HSE06 predicts that Y2SiO4S (space group Pbcm) has a computed smallest direct gap of 3.73 eV.
r²SCANh predicts that KBaCeTaO6 (space group F-43m) has a computed smallest direct gap of 3.40 eV, a computed band gap with SOC of 3.32 eV, a ρ_calc of 6.55 g/cm³ and an energy above the convex hull of competing phases of 14 meV atom⁻¹.
r²SCAN+rVV10 gives hexagonal GaTe a computed smallest direct gap of 1.03 eV. In the lab, GaTe (P63/mmc) shows a smallest direct gap of 1.45 eV (film, optical transmission).
HSE06 gives Be4ThN4 (space group P4/nbm) a computed smallest direct gap of 4.03 eV and a computed band gap with SOC of 3.91 eV.
HSE06 gives CaAgSnSbO6 (space group R-3) a computed smallest direct gap of 2.61 eV.
r2SCAN gives B3AsO6 (space group C2/c) a computed smallest direct gap of 5.61 eV.
HSE06 gives Sr2NdSbO6 (space group P2_1/c) (remark: 4f levels left out) a computed smallest direct gap of 5.71 eV and a computed band gap with SOC of 5.53 eV.
r²SCAN+rVV10 gives wurtzite CdTe (space group P6_3mc) a computed smallest direct gap of 1.21 eV. Experimentally, CdTe (P63mc) has a band gap of 1.47 eV (film, UV-Vis absorption).
HSE06 gives HgCd3Te4 (space group I-42m) a computed smallest direct gap of 1.14 eV and a computed band gap with SOC of 0.85 eV. In the lab, Cd0.75Hg0.25Te (alloy, F-43m) shows an optical gap of 1.03 eV (film, electrodeposited, annealed at 300 C, optical absorption).
HSE06 predicts that LaGaTe2 (space group R-3m) has a computed smallest direct gap of 1.90 eV and a computed band gap with SOC of 0.81 eV.
HSE06 predicts that double perovskite La2MgGeO6 has a computed smallest direct gap of 6.12 eV and a computed band gap with SOC of 6.00 eV.
HSE06 gives Magnéli phase V4O7 a computed smallest direct gap of 2.16 eV, a ρ_calc of 4.74 g/cm³ and an energy above the convex hull of competing phases of 3 meV atom⁻¹. In the lab, V4O7 (P-1) shows a band gap of 0.15 eV.
HSE06 predicts that PbBO3 (space group R-3) has a computed smallest direct gap of 3.31 eV and a computed band gap with SOC of 2.54 eV.
HSE06 predicts that 3R-MoTe2 has a computed smallest direct gap of 1.52 eV and a computed band gap with SOC of 1.12 eV. In experiments on MoTe2 (P63/mmc), the smallest direct gap is 1.06 eV (roughly, as the A exciton's energy, at an unstated temperature, by spectroscopic ellipsometry, on exfoliated multilayer flakes) and the band gap is 1.0 eV (indirect, bulk).
r2SCAN gives FeAlCrO4 (space group P4122) a computed smallest direct gap of 0.56 eV.
HSE06 gives TlTaF8 (space group Cmmm) a computed smallest direct gap of 6.18 eV and a computed band gap with SOC of 5.89 eV.
HSE06 gives B2O3 (space group R-3) a computed smallest direct gap of 6.66 eV.
HSE06 gives Sr2AlO3I (space group P4/nmm) a computed smallest direct gap of 4.03 eV.
HSE06 gives Li7BiSe2 (space group I4/mmm) a computed smallest direct gap of 2.10 eV and a computed band gap with SOC of 0.97 eV.
r2SCAN predicts that NaLi2Hg2Zn7In3S15 (space group Cm) has a computed smallest direct gap of 1.94 eV.
HSE06 predicts that AgTaO3 (space group R-3c) has a computed smallest direct gap of 3.57 eV, a ρ_calc of 9.20 g/cm³ and an energy above the convex hull of competing phases of 8 meV atom⁻¹. In the lab, AgTaO3 (perovskite type) shows a density of 9.244 g/cm³ (X-ray cell volume).
HSE06 gives Ca2Mg4P3Cl3 (space group P-3) a computed smallest direct gap of 3.57 eV, a ρ_calc of 2.13 g/cm³ and an energy above the convex hull of competing phases of 36 meV atom⁻¹.
HSE06 gives AcNbO4 (space group I-4) a computed smallest direct gap of 5.80 eV.
HSE06 gives Sr2LaAlO5 (space group Fmmm) a computed smallest direct gap of 5.11 eV, a ρ_calc of 5.43 g/cm³ and an energy above the convex hull of competing phases of 29 meV atom⁻¹.
HSE06 gives BaI2 (space group P4_2/mnm) a computed smallest direct gap of 4.86 eV, a computed band gap with SOC of 4.73 eV, a ρ_calc of 3.79 g/cm³ and an energy above the convex hull of competing phases of 41 meV atom⁻¹. In experiments on BaI2 (C23, Pnma), the density is 5.15 g/cm³.
HSE06 predicts that C3HB2N2 (space group P-3m1) has a computed smallest direct gap of 4.18 eV.
HSE06 predicts that Bi3Cu(PO4)3Cl (space group P2_1/m) has a computed smallest direct gap of 4.66 eV, a computed band gap with SOC of 4.42 eV, a ρ_calc of 4.88 g/cm³ and an energy above the convex hull of competing phases of 36 meV atom⁻¹.
r²SCAN+U+rVV10 gives zinc-blende CoO a computed smallest direct gap of 1.53 eV.
HSE06 gives InGa3O6 (space group P-1) a computed smallest direct gap of 3.73 eV, a computed band gap with SOC of 3.71 eV, a ρ_calc of 6.10 g/cm³ and an energy above the convex hull of competing phases of 20 meV atom⁻¹. Experiment gives In0.5Ga1.5O3 (alloy, monoclinic beta-Ga2O3 type (dominant), C2/m) a band gap of 4.55 eV (film).
HSE06 gives Ba3Hf5O13 (space group Pmma) a computed smallest direct gap of 5.26 eV.
HSE06 predicts that AlCrO3 (space group R-3) has a computed smallest direct gap of 5.37 eV.
HSE06 gives GeSi8As3 (space group P3m1) a computed smallest direct gap of 0.89 eV, a computed band gap with SOC of 0.88 eV, a ρ_calc of 3.21 g/cm³ and an energy above the convex hull of competing phases of 59 meV atom⁻¹.